## Rb4SSe (space group P4/mmm)
DFT-PBEsol results
mean atomic volume: 39.8 Å3/atom

## tetragonal CdSc2S4 (space group P-42m, #111), fixed CdAl2S4 cell
HSE03 results
calculated E_g^dir: 3.001 eV
measured: unstrained CdSc2S4 (spinel, Fd-3m): optical gap 2.3 eV (optical absorption)

## monoclinic lanthanum orthotantalate (space group C2/m, #12)
DFT (r2SCAN) results
mean atomic volume: 16.7 Å3/atom
measured: LaTaO4 (Cmc21): volume 13.72 Å³/atom (diffraction)

## orthorhombic TaIr (space group Pnma, #62)
PET-OMat-S (machine-learned potential) results
Hill-averaged shear modulus G_H: 100.4 GPa
Hill-averaged Young's modulus: 265.1 GPa
Poisson's ratio (Voigt–Reuss–Hill average): 0.320
longitudinal sound velocity v_l (polycrystalline): 4.486 km/s
isotropic aggregate V_S: 2.307 km/s
Debye temperature Θ_D from the average sound velocity: 302.6 K

## tetragonal HgZnSe2 (space group I-42d, #122)
Stillinger-Weber (force field) results
Hill-averaged shear modulus G_H: 22.60 GPa
Hill-averaged Young's modulus: 60.07 GPa
elastic stiffness constant C11: 81.23 GPa
elastic stiffness constant C12: 43.32 GPa
elastic stiffness constant C13: 48.24 GPa
elastic stiffness constant C33: 84.98 GPa

## monoclinic Al2Te3Se2 (space group Cm, #8)
WC results
calculated bandgap energy: 1.13 eV

## monoclinic HgBi2F8 (space group C2/m, #12)
DFT (r2SCAN) results
unit-cell parameter a: 10.57 Å
cell length b: 7.405 Å
c: 4.636 Å
density ρ: 7.497 g/cc
average nearest-neighbour interatomic distance: 2.216 Å
lattice angle β of the conventional cell: 109.9 degrees

## TiPtS3Te (space group P3m1), on the lattice of ZrPtS3Te
DFT (r2SCAN) results
calculated bandgap energy: 0.00 eV

## monoclinic LuYTa2O8 (space group P2, #3)
DFT-PBEsol results
lowest q = 0 optical phonon frequency ν_opt (minus sign if imaginary): 106.7 cm^-1
mean clamped-ion dielectric constant: 4.750
directionally averaged long-wavelength refractive index: 2.179

## trigonal copper germanium telluride (space group P31m, #157)
hybrid DFT (HSE06) results
DOS within ~0.4 eV of E_F: 0.341 states/eV per atom

## WNi2Pd2 (space group Cm)
DFT (r2SCAN) results
density ρ: 12.96 g/cc
average nearest-neighbour interatomic distance: 2.567 Å
unit-cell parameter a: 8.465 Å
cell length b: 3.660 Å
c: 5.941 Å
lattice angle β of the conventional cell: 134.3 degrees

## orthorhombic CdZn3Te2Se2 (space group Pmm2, #25)
DFT-PBEsol results
mean atomic volume: 26.4 Å3/atom

## tetragonal ScPSe (space group I4/mmm, #139)
hybrid DFT (HSE06) results
remark: doubtful: the k-mesh, or the interpolation on it, may be too coarse
DOS within ~0.2 eV of E_F: 0.044 states/eV per atom

## Y4Si2N (space group I4/mmm)
PET-OMAD-S (machine-learned potential) results
lowest q = 0 optical phonon frequency ν_opt (minus sign if imaginary): 106.7 cm^-1

## monoclinic Hf2ZrTi3N6 (space group C2/m, #12), at 12 gigapascals
DFT (LDA) results
DOS within ~0.4 eV of E_F: 0.354 states/eV per atom

## PdSbAs (space group Pmn21), +1.6% biaxial strain in the (001) plane
DFT (LDA) results
DOS within ~0.2 eV of E_F: 0.386 states/eV per atom
elastic strain energy: 6.477 meV atom⁻¹
mean in-plane stress σ_∥ (positive = tensile): 3.151 GPa